- ScTaAu8 in P4/m: MACE-MPA-0 (machine-learned potential) cell volume per atom 17.8 A^3/atom
- Pt2PdTe3Se3 in P31m: r2SCAN+D3(BJ) cell volume per atom 22.3 A^3/atom
- tetragonal Cs2CdTiO4 in I-4: HSE06 cell volume per atom 20.6 A^3/atom
- TiZrS4 in C2/c: MACE-MPA-0+D3(BJ) (machine-learned potential) cell volume per atom 20.8 A^3/atom
- monoclinic MgYRh2Sn2 in C2/m: PBEsol cell volume per atom 19.5 A^3/atom
- 2H-LiNbS2: MACE-MPA-0+D3(BJ) (machine-learned potential) cell volume per atom 15.3 A^3/atom; vs observed: volume = 15.49 Å³/atom (diffraction)
- monoclinic Ca2RuIrO6 in C2/m: MACE-MPA-0 (machine-learned potential) cell volume per atom 11.6 A^3/atom
- tetragonal WMo2Al in P4_2/mmc: PBEsol cell volume per atom 15.0 A^3/atom
- rhombohedral LaAl3S6 in R3: HSE06 cell volume per atom 19.3 A^3/atom
- hexagonal La2Rh3Ge in P6_3/mmc: MACE-MPA-0 (machine-learned potential) cell volume per atom 19.4 A^3/atom
- orthorhombic V5Si in Cmmm: r2SCAN+D3(BJ)-ATM cell volume per atom 12.9 A^3/atom
- tetragonal ScPd5Ag2 in I4/mmm: r2SCAN+D3(BJ) cell volume per atom 15.6 A^3/atom
- CoAg2Cu3 in P-3m1: MACE-MPA-0 (machine-learned potential) cell volume per atom 14.0 A^3/atom
- monoclinic Mo2Cr3C2 in C2/m: r²SCAN cell volume per atom 10.4 A^3/atom
- orthorhombic Cd4Se3S in Amm2: HSE06 cell volume per atom 29.6 A^3/atom
- trigonal In2GaN3 in P-3m1: PBEsol cell volume per atom 11.5 A^3/atom
- rhombohedral CaBiO3 in R-3: MACE-MPA-0 (machine-learned potential) cell volume per atom 15.4 A^3/atom
- Os4Sb4Te3S in P1: PET-MAD-S 1.6 (machine-learned potential) cell volume per atom 21.7 A^3/atom
- rhombohedral Ca6SiGeN6 in R3: LDA cell volume per atom 15.0 A^3/atom
- cubic NaPb4B3N6 in Im-3m: HSE06 cell volume per atom 15.5 A^3/atom
- orthorhombic cadmium telluride in Pnma: HSE06 cell volume per atom 36.4 A^3/atom; vs observed: CdTe (F-43m): volume = 34.01 Å³/atom (diffraction)
- rhombohedral Ti3GaN in R-3m: r²SCAN cell volume per atom 13.8 A^3/atom
- orthorhombic Sr2PbF6 in Immm: PET-MAD-S 1.6 (machine-learned potential) cell volume per atom 16.6 A^3/atom
- PtSSe in Cm: HSE06+D3(BJ) cell volume per atom 18.4 A^3/atom
- tetragonal HfCo4Ge6 in I-42m: PET-OMat-S (machine-learned potential) cell volume per atom 15.0 A^3/atom
- Cu8Sn3 in C2/m: HSE06 cell volume per atom 14.8 A^3/atom
- orthorhombic Ti3Ni5 in Amm2: PBEsol cell volume per atom 12.2 A^3/atom
- trigonal WTiSiC3 in P3m1: PET-OMat-S (machine-learned potential) cell volume per atom 12.3 A^3/atom
- rhombohedral Sc3InSi4O14 in R-3m: SevenNet-0 (machine-learned potential) cell volume per atom 9.5 A^3/atom
- MgZn2HgSTe3 in Pm: PBEsol cell volume per atom 28.4 A^3/atom
- Ta3VCr2Co2 in I4mm: r²SCAN cell volume per atom 13.7 A^3/atom
- hexagonal RhAl6Ge2 in P-62m: PBEsol cell volume per atom 16.3 A^3/atom